Calculated properties

crystal, symmetry, theory, computed band gap [eV], observed
scheelite-type CaMoO4, I41/a, DFT-r2SCAN, 3.80, "band gap 3.87 eV (powder, optical band gap)"
RbAgHfTe3 (rubidium silver hafnium telluride), P21/m, DFT-HSE06, 0.74, -
AuAsI4, C2, DFT-r2SCAN, 1.75, -
intermetallic ThReAl, Imm2, r²SCAN+rVV10, 0.00, -
SrGa2I4 (strontium gallium iodide), C2/m, DD-RSH-CAM with spin-orbit coupling, 3.00, -
InAlSe2, I4/mcm, DFT-HSE06, 0.24, -
RbBiO2 (rubidium bismuth oxide), C2/c, DFT-HSE06, 3.18, -
BiHg2F5, Pmc21, DFT-HSE06, 3.63, -
PdBrCl, P21/c, DFT-HSE06, 2.35, -
Li2SrV2O7 (lithium strontium vanadium oxide), I4/mmm, DFT-HSE06, 1.20, -
Ga13Sb10H3Te3, Cm, r²SCAN+D4, 0.65, -
Ag5Te2Br, Pnma, DFT-r2SCAN, 0.41, -